[r²SCAN+SOC] A15 Nb3Pt, -1% equibiaxial strain in (110): average volume per atom = 17.1 Å³ per atom [lab value: unstrained Nb3Pt (Pm-3n): volume = 17.16 Å³/atom (diffraction)]
[DFT-PBEsol] V2FeNi3 [P4/mmm], on the lattice of Mn2FeNi3: electronic DOS in a window of about ±0.2 eV centered on the Fermi energy = 0.830 states/eV per atom, spin polarisation of the electronic states near the Fermi level = 1.85 %, maximum site-projected spin moment = 2.271 Bohr magnetons, magnetocrystalline anisotropy energy E_MCA (positive favors an easy axis) = 0.027 meV atom⁻¹, MCA energy density (+ easy axis, − easy plane) = 0.403 MJ/m³, μ_orb of the most magnetic element = 0.047 Bohr magnetons
[rMS-RPBEl] CmO2 [Fm-3m] (remark: doubtful): calculated band gap = 0.00 eV
[MACE-MPA-0 (machine-learned potential)] MoIr3Pt2 intermetallic [C2/m, monoclinic]: heat of formation = -0.09 eV per atom
[DFT-r2SCAN] VCo4Ga3 intermetallic [Cmmm, orthorhombic], Cmmm atomic arrangement with 42% mixed pairs: heat of formation = -0.25 eV per atom
[revTPSS] RuZrWN2 (ruthenium zirconium tungsten nitride) [R3m, rhombohedral] (remark: doubtful: it includes the strain energy of another functional's geometry): heat of formation = -0.47 eV per atom
[DFT (LDA)] HfTa2Rh3Zn6 intermetallic [Cmm2, orthorhombic]: electronic DOS in a window of about ±0.4 eV centered on the Fermi energy = 0.506 states/eV per atom
[MACE-MPA-0 (machine-learned potential)] Cd3SbBr3 [Pm]: average volume per atom = 39.4 Å³ per atom
[PET-OMat-S (machine-learned potential)] Cr2NiCu intermetallic [P4/mmm, tetragonal]: heat of formation = 0.18 eV per atom
[rev-vdW-DF2] AuPSe2 [Pm], on the lattice of AuPS2: calculated band gap = 0.00 eV
[DFT-r2SCAN] Al6Se3S2 [R-3m, rhombohedral], fixed In6Se3S2 cell: electronic DOS in a window of about ±0.4 eV centered on the Fermi energy = 0.187 states/eV per atom
[r²SCAN+D3(BJ)] Sb2SSeTe [C2/m, monoclinic], -3% equibiaxial strain in (100): average volume per atom = 27.3 Å³ per atom
[DFT-PBEsol] Gd2NiZn3 intermetallic [Pmm2, orthorhombic], uniaxial strain ε = +1.5% along [010]: average volume per atom = 18.9 Å³ per atom
[PBEsol+DMFT] CoFe2Zn intermetallic [P4mm, tetragonal]: largest local d moment surviving at long times in the paramagnet = 2.153 Bohr magnetons, highest instantaneous on-site magnetic moment of the d electrons = 2.505 Bohr magnetons
[PET-OMAD-S (machine-learned potential)] ZrNbMo2Cr4C4 [I4mm], at 5 GPa: average volume per atom = 11.1 Å³ per atom
[rVV10] He (helium) [Fm-3m, cubic], at 4.5 gigapascals: calculated band gap = 18.20 eV
[DFT-PBEsol] BiSbTe2Se2 [Cm, monoclinic] (remark: doubtful: the cell's symmetry or starting geometry may have kept it from a lower structure): average volume per atom = 32.1 Å³ per atom
[r²SCAN+rVV10] Zr4S6SeTe [P3m1, trigonal]: lattice parameter along the a axis = 3.723 angstrom, c lattice constant = 24.15 angstrom, density = 4.375 g/cm3, average nearest-neighbor distance ⟨d_NN⟩ = 2.604 angstrom
[DFT-PBEsol] Sc6WO12 (scandium tungsten oxide) [R-3, rhombohedral], uniaxially strained by +2% along [1-100], zero transverse strain (remark: doubtful): m_h* (harmonic average over directions) = 1.048 m₀
[vdW-DF3-opt2] CaZrN2 (calcium zirconium nitride) [R-3m, rhombohedral]: G_Hill = 131.1 GPa, Young's modulus (Voigt–Reuss–Hill average) = 313.5 GPa, C11 = 370.2 GPa, C12 = 85.79 GPa, C13 = 74.98 GPa
[SOGGA11] ZrIr2SiGe [I4mm, tetragonal], uniaxial strain ε = -4.5% along [001]: electronic DOS in a window of about ±0.4 eV centered on the Fermi energy = 0.419 states/eV per atom, energy relative to the unstrained structure = 28.92 meV atom⁻¹, uniaxial stress (+ tensile, − compressive) = -12.59 GPa
[DFT-PBEsol] RbTlZn2P2 [P-3m1]: heat of formation = -0.23 eV per atom
[TM] SiGe5 [P21/m, monoclinic]: calculated band gap = 0.36 eV
[DFT-r2SCAN] Na2LaInSe4 (sodium lanthanum indium selenide) [P2/m, monoclinic]: average volume per atom = 26.3 Å³ per atom
[DFT-r2SCAN] PbSi2Ge3 [C2221]: calculated band gap = 0.26 eV
[DFT-PBEsol] CdSrSc4O8 (cadmium strontium scandium oxide) [P-31m, trigonal]: heat of formation = -2.78 eV per atom
[HSE06+D3] C10H6S2 [P-1, triclinic], at 0.5 gigapascals: calculated smallest direct gap = 3.306 eV
[r²SCAN+D3(BJ)] octafluoronaphthalene (C10F8): c lattice constant = 8.741 angstrom, density = 2.084 g/cm3, average nearest-neighbor distance ⟨d_NN⟩ = 1.339 angstrom, shortest C–neighbor distance in the first coordination shell = 1.325 angstrom, longest C bond length in the first coordination shell = 1.436 angstrom
[DFT-r2SCAN] HfGeN2O [Cc, monoclinic]: average volume per atom = 17.0 Å³ per atom
[MS-PBEl] CrAg5 intermetallic [Cmmm, orthorhombic]: electronic DOS in a window of about ±0.2 eV centered on the Fermi energy = 0.305 states/eV per atom, spin polarisation of the electronic states near the Fermi level = -10.00 %, maximum site-projected spin moment = 3.947 Bohr magnetons
[DFT-r2SCAN] Ti2V2C3 [C2/m]: heat of formation = -0.87 eV per atom
[DFT (LDA)] In2Ti2O7 (indium titanium oxide) [C2/m, monoclinic] (remark: doubtful: it includes the strain energy of another functional's geometry): heat of formation = -2.69 eV per atom